First-principles data

Crystal & Space group & Case & experiment & Functional & Remark & Result \\
\hline
SSe$_{9}$TiV$_{4}$ & No. 156 & - & - & r2SCAN+rVV10 & doubtful; without LO-TO splitting & highest-frequency Γ mode without LO–TO splitting 379 cm⁻¹ \\
C$_{5}$H$_{8}$BrIN$_{2}$OS & No. 2 & - & - & HSE06+D3(BJ) & - & theoretical band gap 3.6 eV \\
Ag-In-Bi compound Ag$_{2}$InBi$_{3}$ & No. 38 & (001) in-plane biaxial strain of +1.5% & - & r2SCAN+rVV10 & - & electronic DOS in a window of about ±0.2 eV centered on the Fermi energy 0.399 states/eV per atom \\
SrCoNi$_{3}$O$_{8}$ (strontium cobalt nickel oxide) & No. 166 & - & - & r²SCAN & - & lowest zone-center optical phonon frequency (negative if imaginary) -460.5 cm⁻¹ \\
Xe & No. 225 & - & - & r2SCAN+D4 & - & volume 62 Å3/atom \\
CuAgGa2Se4 & C2 & - & - & r2SCAN0 & - & theoretical band gap 2.2 eV \\
Ba$_{2}$PtNiSb$_{2}$ (barium platinum nickel antimonide) & No. 187 & - & - & WC & - & formation energy per atom -0.8 eV per atom \\
γ-nitrogen (N) & - & - & N2 (solid): density 1.026 g/cm³ (solid nitrogen, cryogenic) & HSE06+D3 & - & theoretical density 1.107 g/cm³; mean nearest-neighbour distance 1.102 Å; cell length c 5.303 Å; shortest N nearest-neighbor distance 1.102 Å \\
MgMnCu$_{2}$N (magnesium manganese copper nitride) & No. 123 & - & - & PBEsol & not the ground state & formation energy per atom 0.0 eV per atom \\
MoPbSe$_{3}$Te & No. 6 & - & - & M06-SX & - & theoretical band gap 0.0 eV \\
W-Al compound WAl$_{8}$ & No. 139 & (001) in-plane biaxial strain of +2% & - & LDA & - & electronic DOS in a window of about ±0.2 eV centered on the Fermi energy 0.467 states/eV per atom; energy difference ΔE with respect to the unstrained lattice 5.978 meV per atom; mean biaxial stress (tension positive) 2.806 GPa \\
C$_{10}$H$_{7}$F$_{2}$N$_{3}$O & No. 2 & - & volume 10.66 Å³/atom (294 K, diffraction) & r2SCAN+D3(BJ) & - & volume 10 Å3/atom \\
AlPSSe$_{3}$ & No. 1 & - & - & HSE06 & - & theoretical band gap 2.6 eV \\
Ba$_{2}$Cl$_{2}$CuO$_{2}$ & No. 139 & - & - & r²SCAN & - & theoretical band gap 0.0 eV \\
CsNaMgPb & Ama2 & -1.5% uniaxial strain along [001] & - & HSE06 & - & theoretical band gap 0.0 eV \\
Ca2MgCo2 & Immm & on the lattice of Ca2MgRh2 & - & r²SCAN & - & total magnetic moment per atom 0.5 μ_B/atom \\
SiS2 & P6322 & - & - & MVS & - & effective mass of electrons 0.54 m0 \\
GaAlSe2 & P-6m2 & - & - & HSE06+D3 & - & theoretical band gap 1.9 eV \\
ZrTaAg8 & C2/m & - & - & PBEsol & - & electronic DOS in a window of about ±0.2 eV centered on the Fermi energy 0.439 states/eV per atom; shear modulus (VRH average) 41.17 GPa; isotropic Young's modulus in the Voigt–Reuss–Hill (VRH) scheme 111.9 GPa; Poisson's ratio (Voigt–Reuss–Hill average) 0.359; longitudinal sound speed in the polycrystalline material 4.121 km s⁻¹; v$_{t}$ (polycrystal) 1.932 km s⁻¹ \\
GeNdPt$_{2}$Si & No. 107 & - & - & PBEsol & - & total magnetic moment per atom 0.7 μ_B/atom \\
Al-Mo-Rh compound Al$_{5}$MoRh$_{4}$ & No. 123 & with the lattice vectors of Ti$_{5}$MoRh$_{4}$ & - & SCAN & - & total magnetic moment per atom 0.1 μ_B/atom \\
Ta4Pd & I4/m & at 7.5 GPa & - & HSE06 & - & volume 17 Å3/atom \\
TaPtCu2 & Pmmn & - & - & OFR2 & - & electronic DOS in a window of about ±0.2 eV centered on the Fermi energy 0.437 states/eV per atom \\
ordered Al$_{1.5}$Ga$_{0.5}$S$_{2}$Te & No. 8 & - & - & PET-OMAD-S (machine-learned potential) & - & formation energy per atom -0.7 eV per atom \\